Computed values

[DFT-HSE06] Na2TiO3 [C2/c, monoclinic]: mean atomic volume = 13.3 A^3/atom
[PET-OMat-S (machine-learned potential)] KZnSb [P-6m2]: mean atomic volume = 32.6 A^3/atom [experimental value: KZnSb (P63/mmc): volume 31.24 Å³/atom (diffraction)]
[DFT-HSE06] MgCd4Se2Te3 [R3m, rhombohedral]: mean atomic volume = 32.4 A^3/atom
[DFT-r2SCAN] YbNi2Si2 [I4/mmm, tetragonal]: mean atomic volume = 14.7 A^3/atom
[DFT-PBEsol] HfPd5Si [Cmmm]: mean atomic volume = 15.3 A^3/atom
[DFT-r2SCAN] Hf3Ta3Zr2V [R3, rhombohedral]: mean atomic volume = 19.9 A^3/atom
[DFT-PBEsol] NiSe [P4_2/mnm, tetragonal]: mean atomic volume = 18.4 A^3/atom [experimental value: NiSe (P63/mmc): volume 15.55 Å³/atom (diffraction)]
[DFT-r2SCAN] La2CoIr3 [R-3m]: mean atomic volume = 18.2 A^3/atom
[PET-OMat-S (machine-learned potential)] Heusler YAg2In: mean atomic volume = 21.4 A^3/atom [experimental value: volume 20.66 Å³/atom (diffraction)]
[DFT-r2SCAN] ScMnNi3Cu3 [R3, rhombohedral]: mean atomic volume = 12.8 A^3/atom
[PET-OMat-S (machine-learned potential)] Ti3Al2 [C2/m, monoclinic]: mean atomic volume = 16.6 A^3/atom
[GAM] Mg4Pt3 [R-3m, rhombohedral]: mean atomic volume = 18.5 A^3/atom
[rigid-ion Morse (force field)] TiGeO4 [P2_1/c, monoclinic]: mean atomic volume = 9.9 A^3/atom
[DFT (LDA)] Li4SrAs2 [R-3m, rhombohedral]: mean atomic volume = 18.1 A^3/atom
[r2SCAN+SOC] In2Al2As2PSb [Cm, monoclinic]: mean atomic volume = 26.3 A^3/atom
[DFT-PBEsol] Ag2SiSe3 [Cm, monoclinic]: mean atomic volume = 24.0 A^3/atom
[DFT-HSE06] YSc2N3 [P4/nmm, tetragonal]: mean atomic volume = 12.5 A^3/atom
[MACE-MPA-0 (machine-learned potential)] V5W2Cr [I4/mmm]: mean atomic volume = 13.9 A^3/atom
[PET-MAD-S 1.6 (machine-learned potential)] ordered Cd0.5Zn0.5Se [Pmn2_1, orthorhombic]: mean atomic volume = 25.6 A^3/atom
[DFT-PBEsol] Hf3PdNi2Al3 [P-62m, hexagonal]: mean atomic volume = 15.9 A^3/atom
[DFT-r2SCAN] Co3IrAl2Ga2 [Pmmm]: mean atomic volume = 12.1 A^3/atom
[DFT-HSE06] Sr5N2S2 [C2/m, monoclinic]: mean atomic volume = 25.1 A^3/atom
[SevenNet-0 (machine-learned potential)] Y2CoAl4Ge2 [I4/mmm]: mean atomic volume = 18.5 A^3/atom
[DFT-r2SCAN] B2 TiRu: mean atomic volume = 14.5 A^3/atom [experimental value: volume 14.47 Å³/atom (diffraction)]
[DFT-PBEsol] Au5Ag2Cu [I4/mmm, tetragonal]: mean atomic volume = 16.2 A^3/atom
[PET-OMat-S (machine-learned potential)] monoclinic Pt3Si: mean atomic volume = 15.2 A^3/atom
[EAM (force field)] Co3Pt4Cu [P4/mmm, tetragonal]: mean atomic volume = 12.9 A^3/atom
[DFT-r2SCAN] VRh5 [Amm2, orthorhombic]: mean atomic volume = 13.5 A^3/atom
[DFT-HSE06] Cd3SnPb2As3Sb3 [Cm, monoclinic]: mean atomic volume = 32.5 A^3/atom
[PET-MAD-S 1.6 (machine-learned potential)] AgIn2Se3I [P1, triclinic]: mean atomic volume = 31.3 A^3/atom
[PET-OMat-S (machine-learned potential)] In4Al2P3Sb2As [R3, rhombohedral]: mean atomic volume = 27.9 A^3/atom
[MACE-MPA-0 (machine-learned potential)] CaPtPdIn [F-43m, cubic]: mean atomic volume = 19.4 A^3/atom